Crystal  Space group  System  Theory  Computed band gap [eV]  experiment
NaLiSc2S4  P3m1  -1.5% (0001) biaxial strain  DFT (PBEsol)  1.20  -
C10HgMn2O10  P-1  +3% (010) biaxial strain  r²SCAN+rVV10  3.07  -
CaLaFe4Ge4  P4/mmm  -  HSEsol  0.00  -
Ti2Nb2CN  P3m1  -  OFR2  0.00  -
Ti4InAs3  P63/mmc  -  WC  0.00  -
Cu2HPSe4  P1  -  LC-ωPBE  5.95  -
VNi  P4/mmm  +1% [001] uniaxial strain  PBEsol+DMFT  0.00  -
copper metasilicate  R3c  -  LDA+U  0.00  CuSiO3 (dehydrated dioptase, R-3): band gap 3.52 eV (powder, 300 K, UV-VIS reflectance)